Simulation summary

## θ-TaN [P-6m2, no. 187]
r2SCAN results
K0: 361 GPa
observed: bulk modulus = 369 GPa (powder, synchrotron XRD in a diamond anvil cell to 41 GPa)

## LiBeP [P63mc]
LAK results
E_f: -0.6 eV per atom

## PrNiSi2 [Cmcm]
PBE results
volume per atom: 18 A^3/atom

## monoclinic Hf2TiO6 [C2/c, no. 15]
PBE results
volume per atom: 11 A^3/atom